Experiment gives unstrained Sn (β-Sn, I41/amd) a highest zone-centre phonon of 132.5 cm⁻¹ (Γ5 mode, neutron scattering). When beta-Sn (I41/amd) (+2% biaxial strain in the (110) plane, other dimensions held) is calculated with GFN1-xTB (tight binding) (remark: without LO-TO splitting), the highest-frequency Γ mode without LO–TO splitting is 197 cm-1. When Ca6 Ge1 O2 Si1 (Imm2) (at 2 gigapascals) is calculated with DFT-r2SCAN (remark: without LO-TO splitting), the highest-frequency Γ mode without LO–TO splitting is 410 cm-1. We ran PET-OMAD-S (machine-learned potential) on Rh3 Ti1 (Pm-3m) (uniaxial strain ∥ [001]: +3%) (remark: without LO-TO splitting) and found that its highest-frequency Γ mode without LO–TO splitting is 220 cm-1. We ran DFT-PBEsol on Ba2 Ga3 Sn1 (Pmm2) (remark: without LO-TO splitting) and found that its highest-frequency Γ mode without LO–TO splitting is 224 cm-1. Experiment gives Si0.5Ge0.5 (diamond-type random alloy, Fd-3m) a highest zone-centre phonon of 490 cm⁻¹ (film, 300 K, Raman scattering). We ran DFT-PBEsol on SiGe (P63mc) (+1% biaxial strain in the (10-10) plane) (remark: without LO-TO splitting) and found that its highest-frequency Γ mode without LO–TO splitting is 401 cm-1. When RbLaSnBr6 (P312) is calculated with DFT-r2SCAN (remark: without LO-TO splitting), the highest-frequency Γ mode without LO–TO splitting is 164 cm-1. Measurements on CdS (F-43m) find a highest zone-centre phonon of 246 cm⁻¹ (film, 4.1 nm, 100 K, in situ resonant Raman). When wurtzite CdS (P63mc) (-0.75% uniaxial strain along [1-100]) is calculated with DFT-r2SCAN (remark: without LO-TO splitting), the highest-frequency Γ mode without LO–TO splitting is 296 cm-1. When Ge1 Si1 Sn1 (C2/m) is calculated with PET-OMAD-S (machine-learned potential) (remark: without LO-TO splitting), the highest-frequency Γ mode without LO–TO splitting is 428 cm-1. We ran DFT-PBEsol on In1 N4 Sc1 Y2 (C2/m) (remark: without LO-TO splitting) and found that its highest-frequency Γ mode without LO–TO splitting is 569 cm-1. We ran DFT-PBEsol on ordered Si0.4375Ge0.5625 (P3m1) (uniaxial strain ∥ [0001]: +2.4%) (remark: without LO-TO splitting) and found that its highest-frequency Γ mode without LO–TO splitting is 472 cm-1. When As2 Ba4 Br1 H1 (R-3m) (biaxially strained by +3% in the (0001) plane, cell otherwise fixed) is calculated with DFT-PBEsol (remark: without LO-TO splitting), the highest-frequency Γ mode without LO–TO splitting is 542 cm-1. When Al2RuCu (Fm-3m) (on the lattice of Ti2RuCu) is calculated with DFT-r2SCAN (remark: without LO-TO splitting), the highest-frequency Γ mode without LO–TO splitting is 276 cm-1. We ran rigid-ion Morse (force field) on Mg3 O8 Sn2 Zn1 (R-3m) (remark: without LO-TO splitting) and found that its highest-frequency Γ mode without LO–TO splitting is 833 cm-1. We ran DFT (LDA) on Li3LaBi2 (P-3m1) (remark: without LO-TO splitting) and found that its highest-frequency Γ mode without LO–TO splitting is 366 cm-1. We ran DFT-r2SCAN on Cd1 Hg2 In3 S3 Sb3 (Cm) (remark: without LO-TO splitting) and found that its highest-frequency Γ mode without LO–TO splitting is 286 cm-1. We ran HSE06+D3 on C2BiO3 (C2/m) (-2.4% biaxial strain in the (100) plane, other dimensions held) (remark: without LO-TO splitting) and found that its highest-frequency Γ mode without LO–TO splitting is 1909 cm-1. When eta-Hf3N2 is calculated with rVV10 (remark: without LO-TO splitting), the highest-frequency Γ mode without LO–TO splitting is 490 cm-1. When Y2NiZnSi2 (Pmm2) (at 10 GPa) is calculated with DFT-PBEsol (remark: doubtful: it relaxed to a cell whose proportions differ from the given one's by over 8%; without LO-TO splitting), the highest-frequency Γ mode without LO–TO splitting is 397 cm-1. When Be1 Ca3 N2 O1 (P4/mmm) is calculated with DFT-PBEsol (remark: without LO-TO splitting), the highest-frequency Γ mode without LO–TO splitting is 1229 cm-1. We ran DFT-r2SCAN on Ca1 Ge2 Y1 Zn2 (P-3m1) (remark: without LO-TO splitting) and found that its highest-frequency Γ mode without LO–TO splitting is 259 cm-1. When BaInAlGe2 (P3m1) is calculated with DFT-HSE06 (remark: without LO-TO splitting), the highest-frequency Γ mode without LO–TO splitting is 259 cm-1. We ran rVV10 on Lu2PbBr2 (R-3m) (on the lattice of Lu2PbCl2) (remark: without LO-TO splitting) and found that its highest-frequency Γ mode without LO–TO splitting is 167 cm-1. We ran PET-MAD-S 1.6+D3(BJ) (machine-learned potential) on half-Heusler TaRhSn (remark: without LO-TO splitting) and found that its highest-frequency Γ mode without LO–TO splitting is 238 cm-1. We ran DFT-PBEsol on Au1 Ni1 Pd1 Sn2 (P3m1) (remark: without LO-TO splitting) and found that its highest-frequency Γ mode without LO–TO splitting is 212 cm-1.